Calculated properties

crystal  space group  theory  result  lab value
tetragonal ordered Hg₀.₅Zn₀.₅Te  I4̄2d, No. 122  r²SCAN+rVV10 shifted to the HSE06 gap  refractive index in the long-wavelength limit 3.07; ion-clamped dielectric constant 9.42; index of refraction n for 589 nm light 3.50; birefringence Δn at long wavelengths 0.050; 589 nm birefringence 0.079; lowest photon energy with direct absorption coefficient α_dir ≥ 1 μm⁻¹ 1.11 eV  -
Zr2VGe2  P4/mbm  r²SCAN  net magnetic moment μ 0.00 μB per atom  -
monoclinic TaNi₂Se₂S  P2₁/m, No. 11  HSE  calculated bandgap 0.00 eV  -
tetragonal Ni₄In₂N  I4/mmm, No. 139  r²SCAN  unscreened plasma frequency 3.71 eV; root-mean-square Fermi velocity 3.06 ×10⁵ m/s; resistivity–mean free path product (ρλ) 12.6 ×10⁻¹⁶ Ω m²; minimum plasma energy ħω_p 2.29 eV; maximum plasma frequency 4.24 eV; ρλ along the most favorable axis 10.0 ×10⁻¹⁶ Ω m²  -
monoclinic BaPtV₂O₈  C2/m, No. 12  r²SCAN  elastic shear modulus 29.4 GPa; Young's modulus (Y) 75.2 GPa; transverse contraction ratio 0.28; density 5.13 g/cc; bulk modulus 46.8 GPa; A^U 1.1  -
La3Mn2Sn7  Cmmm  r²SCAN  minimum manganese–tin bond distance d_min 2.63 Å; minimum lanthanum–tin bond distance d_min 3.35 Å  -
rhombohedral LiY₃Tl₄  R3̄m, No. 166  r²SCAN  free-carrier plasma energy without interband screening 3.96 eV; minimum Drude plasma frequency over polarization directions 3.90 eV; lowest plasmon excitation energy 11.15 eV; plasmonic quality factor −ε1/ε2 at 633 nm 0.28; solar absorptance of an opaque sample 37 %; visible light transmittance of a 10 nm film 21 %  -
tetragonal CaYMg₂  P4/mmm, No. 123  r²SCAN  EFG Vzz (Ca) 1.52 ×10²¹ V/m²; EFG asymmetry parameter η at the Ca site 0.00; absolute value of eQV_zz/h at the calcium nucleus 1.50 MHz; highest nuclear quadrupole resonance frequency of calcium 0.322 MHz; EFG Vzz (Y) -3.70 ×10²¹ V/m²; EFG asymmetry parameter η at the Y site 0.00  -
cubic NbCoRhIn  F4̄3m, No. 216  r²SCAN  C_abs/V of a small sphere in water (400–700 nm) 7.7 μm²/μm³; C_abs/V of a small sphere in water (700–1350 nm) 2.1 μm²/μm³  -
orthorhombic Sc₂Cu₂Zn  Immm, No. 71  r²SCAN  elastic shear modulus 31.0 GPa; Young's modulus (Y) 84.0 GPa; transverse contraction ratio 0.36; density 5.62 g/cc; bulk modulus 96.6 GPa; A^U 1.4  -
monoclinic LiNpSn₂Br₈  P2/m, No. 10  r²SCAN+U  energy separation between the spin-up and spin-down valence band maxima 0.36 eV; opposite-spin CBM relative to the overall CBM 0.15 eV  -
triclinic C₁₂H₁₃BF₂O₄  P1̄, No. 2  r²SCAN+rVV10  V/N 9.0 Å^3/atom  -
rhombohedral Sc₂MgZn₁₆  R3m, No. 160  r²SCAN  V/N 15.2 Å^3/atom  -
orthorhombic ErRhGe  Pnma, No. 62  r²SCAN  minimum rhodium–germanium bond distance d_min 2.52 Å; minimum erbium–rhodium bond distance d_min 2.96 Å  -
LaNi2GaGe  P4/nmm  r²SCAN  mean Bader charge on lanthanum atoms 1.53 e; mean Bader charge on nickel atoms -0.49 e; mean Bader charge on gallium atoms -0.09 e; mean Bader charge on germanium atoms -0.45 e  -
trigonal Sc₂Au₃Al  P3̄m1, No. 164  r²SCAN  B0 120 GPa  -
orthorhombic Nb₃Ni  Cmmm, No. 65  r²SCAN  real part of the dielectric function at 633 nm -15; ε2 at 633 nm 26  -
Sc2Pd2Sn  R-3m  r²SCAN  EFG Vzz (Sc) 0.61 ×10²¹ V/m²; EFG asymmetry parameter η at the Sc site 0.00; absolute value of eQV_zz/h at the scandium nucleus 3.25 MHz; highest nuclear quadrupole resonance frequency of scandium 0.696 MHz; EFG Vzz (Pd) -4.55 ×10²¹ V/m²; EFG asymmetry parameter η at the Pd site 0.00  -
AlB2-type calcium disilicide  P6/mmm, No. 191  r²SCAN  V/N 20.4 Å^3/atom  CaSi2 (P-3m1): volume 22.25 Å³/atom (diffraction)
orthorhombic LiH₂Cl  Amm2, No. 38  r²SCAN+rVV10  electron effective mass along the b axis 0.79 m_0; a-axis electron effective mass 1.2 m_0; electron effective mass along c 1.2 m_0  -
orthorhombic InNpO₄  Cmmm, No. 65  r²SCAN shifted to the HSE06 gap  refractive index in the long-wavelength limit 2.14; ion-clamped dielectric constant 4.57; index of refraction n for 589 nm light 2.23; birefringence Δn at long wavelengths 0.392; 589 nm birefringence 0.536; Abbe coefficient 12  -
Ba2Ge5N8  Pmn21  r²SCAN  electron effective mass m* 0.29 m_0  -
hexagonal Sc₃CuIn₃Si₂  P6̄2m, No. 189  r²SCAN  absolute value of eQV_zz/h at the copper nucleus 8.88 MHz; highest nuclear quadrupole resonance frequency of copper 4.44 MHz; EFG Vzz (In) -5.02 ×10²¹ V/m²; EFG asymmetry parameter η at the In site 0.26; absolute value of eQV_zz/h at the indium nucleus 93.7 MHz; highest nuclear quadrupole resonance frequency of indium 15.5 MHz  -
C9H9Cl2NO  P-1  r²SCAN+rVV10  hole effective mass at 9 degrees from the crystallographic c direction 4.6 m_0; mh* at 25° from [111̄] 13 m_0; mh* at 16° from [11̄0] 23 m_0  -